K4Na2SbBi (No. 187), under uniaxial strain of -3.6% in the [1-100] direction, other dimensions fixed; GW (G0W0@HSE06); calculated Eg (direct) 0.908 eV
NaAg2InCl6 (R3); LDA (remark: doubtful: it includes the strain energy of another functional's geometry); formation energy per atom -1.17 eV atom⁻¹
Pb4Mn (No. 69), -2% (001) biaxial strain; r²SCAN (remark: not the ground state); atomic volume 28.9 A^3/atom
LiO2Br (No. 138), +2.4% biaxial strain in (001), no Poisson relaxation; DD-RSH-CAM; calculated band gap 5.30 eV
ordered Cd0.25Mg0.75O (No. 25); HSE06; formation energy per atom -2.29 eV atom⁻¹
C4H5BrClN3 (P-1); HSE06+D3; atomic volume 12.3 A^3/atom [experiment: volume = 11.97 Å³/atom (158 K, diffraction)]
ZrSnSe2S2 (P-4), at 4.5 GPa; rSCAN; calculated band gap 1.14 eV
ordered ZrCuSi0.75Ge0.25 (No. 6), at the lattice parameters of Zr4Ir4Si3Ge; HSE06; density of states N(E) averaged over approximately EF ± 0.4 eV 0.338 states/eV per atom
SnSr3Se (No. 221); optB86b-vdW; GH 19.16 GPa; Young's modulus (Voigt–Reuss–Hill average) 47.45 GPa; C11 82.47 GPa; C12 4.11 GPa; C44 11.34 GPa; Voigt-Reuss-Hill Poisson ratio ν_VRH 0.238
ZnPb2S2Se (No. 36), -0.5% (001) biaxial strain; r²SCAN; lattice parameter a 11.96 Å; b-axis length 9.182 Å; c 6.276 Å; volumetric mass density 6.001 g/cm3; mean nearest-neighbour distance 2.468 Å; shortest center-to-vertex distance in the Pb coordination polyhedron 2.667 Å
AlRbP (No. 12); PBEsol (remark: without LO-TO splitting); ω_max(Γ) 354 cm-1
Mn8FeCoZn2 (I4/mmm); PBEsol (remark: not the ground state; doubtful; without LO-TO splitting); ω_max(Γ) 272 cm-1